Computed values

LiGeF5 (C2/c, No. 15)
functional: HSE06 hybrid DFT
calculated energy band gap: 8.10 eV

Ca2ZrO4 (Pbam, No. 55)
functional: HSE06 hybrid DFT
calculated energy band gap: 5.47 eV

zinc-blende CdS (F-43m, No. 216)
functional: HSEsol
calculated energy band gap: 2.03 eV
measured: band gap = 2.4 eV (zincblende, 300 K, direct)

MgHgSe2 (Pmn21)
functional: r2SCAN+rVV10
calculated energy band gap: 0.86 eV

tetragonal Na3PS4
functional: HSE06 hybrid DFT
calculated energy band gap: 3.32 eV
measured: band gap = 4.05 eV (powder, UV-vis diffuse reflectance)

Cs2Na(CO3)F (C2, No. 5)
functional: HSE06 hybrid DFT
calculated energy band gap: 5.48 eV

GaPO4 (C2221, No. 20)
functional: HSE06 hybrid DFT
calculated energy band gap: 6.63 eV
measured: GaPO4 (P3121): band gap = 7.1 eV

Sc3Al5O12 (Ia-3d, No. 230)
functional: HSE06 hybrid DFT
calculated energy band gap: 5.84 eV

Pr4Mg5Ge6 (Cmc21)
functional: HSE06 hybrid DFT
remark: 4f levels left out
calculated energy band gap: 0.00 eV

zinc-blende GaSb (F-43m)
functional: HSE06 hybrid DFT
calculated energy band gap: 0.77 eV
measured: band gap = 0.68 eV (sphalerite, 298 K)

CaCo4(TeO3)4Cl2 (C2/c)
functional: HSE06+D3
calculated energy band gap: 4.06 eV

ilmenite-type CuVO3 (R-3, No. 148)
functional: HSE06 hybrid DFT
calculated energy band gap: 1.43 eV

Sr3MgTa2O9 (P-3m1)
functional: r2SCAN meta-GGA
calculated energy band gap: 3.87 eV

MgAl2GeN4 (Pmn21, No. 31)
functional: HSE06 hybrid DFT
calculated energy band gap: 4.87 eV

ScNb2O6 (P42/mnm, No. 136)
functional: HSE06 hybrid DFT
calculated energy band gap: 0.00 eV

YGa2 (P6/mmm, No. 191)
functional: r2SCAN meta-GGA
calculated energy band gap: 0.00 eV
measured: band gap = 0 eV (C32, a metal, no gap)

ThOTe (P4/nmm, No. 129)
functional: HSE06 hybrid DFT
calculated energy band gap: 1.42 eV
measured: optical gap = 1.45 eV (at an unstated temperature, by optical absorption, on a single crystal)

Fe3Ni13 (P-6m2, No. 187)
functional: r2SCAN meta-GGA
calculated energy band gap: 0.00 eV

Ba8Bi4O17 (Cm, No. 8)
functional: HSE06 hybrid DFT
calculated energy band gap: 1.90 eV

chalcopyrite NaPN2 (I-42d, No. 122)
functional: r2SCAN meta-GGA
calculated energy band gap: 5.30 eV

Rb2AgVS4 (Fddd)
functional: HSE06 hybrid DFT
calculated energy band gap: 2.36 eV

Fe7Co2 (P-3m1)
functional: r2SCAN meta-GGA
calculated energy band gap: 0.00 eV

SrSbF5 (Pbcm, No. 57)
functional: HSE06 hybrid DFT
calculated energy band gap: 6.17 eV

ordered K0.2Na0.8Cl (R-3m, No. 166)
functional: HSE06 hybrid DFT
calculated energy band gap: 6.57 eV